Computed values

trigonal Bi2Cr4V3Te6 [P-3m1] was studied in r2SCAN+rVV10 (remark: the magnetic order is undecided), where its magnetic moment equals 0.31 Bohr magnetons per atom.
Within r2SCANh, orthorhombic Y3Si5ON9 [Pbcm] is found to have a computed energy gap of 3.70 eV. Experimentally, it has a band gap of 4.0 eV (powder).
Within r2SCAN meta-GGA, orthorhombic Mn3Ga2Ge [Amm2] is found to have a mean atomic volume of 16.2 Å3/atom.
Within AFQMC on cohesion (with the RPA's size correction), tetragonal Cd4TeSeS2 [I-42m] is found to have an AFQMC atomization energy per atom of 2.64 eV/atom and a correlation fraction of the cohesive energy (E_coh^corr/E_coh) of 41 %.